Computed values

[PBE+D3] beta-K2SO4-type thallium selenate (remark: D3 may have made this false): cell volume per atom = 20.7 Å³/atom; vs experiment: volume 18.91 Å³/atom (diffraction)
[r2SCAN+D3] CsCl-type ScAl: cell volume per atom = 18.8 Å³/atom